Simulation summary

face-centered cubic Sr by PBE0 → lattice parameter a 6.063 Å; vs experiment: a = 6.05 Å (fcc)
TlCr5Se8 (space group C2/m, monoclinic) by r²SCAN0 → lattice parameter a 18.941 Å, b 3.663 Å, cell parameter along the c axis 9.125 Å, crystallographic angle β 105.42 degrees; vs experiment: a = 18.699, b = 3.594, c = 8.942 Å (diffraction, on the paper's own axes)
La4Ni3O10 (space group Cmce) by vdW-DF-cx → lattice parameter a 5.369 Å, b 27.591 Å, cell parameter along the c axis 5.419 Å; vs experiment: a = 5.413, b = 27.96, c = 5.462 Å (diffraction, on the paper's own axes)
Nb3Br8 (space group R-3m) by revTPSS (remark: it relaxed far from the starting structure) → lattice parameter a 7.092 Å, cell parameter along the c axis 43.235 Å; vs experiment: a = 7.08, c = 38.975 Å (β)
CsMnBr3 (space group P63/mmc) by PBEsol → lattice parameter a 7.540 Å, cell parameter along the c axis 6.310 Å; vs experiment: a = 7.618 Å (CsNiCl3 type)
HfAu (space group P4/nmm, tetragonal) by r²SCAN-L → lattice parameter a 3.500 Å, cell parameter along the c axis 6.386 Å; vs experiment: a = 3.46 Å (TiCu type (B11))
MnP-type IrSi (space group Pnma) by rVV10 → lattice parameter a 5.611 Å, b 3.335 Å, cell parameter along the c axis 6.333 Å; vs experiment: a = 5.558, b = 3.211, c = 6.273 Å (diffraction, on the paper's own axes)
Ti2InC (space group P63/mmc) by r²SCANh → lattice parameter a 3.122 Å, cell parameter along the c axis 14.120 Å; vs experiment: a = 3.13, c = 14.06 Å (MAX phase)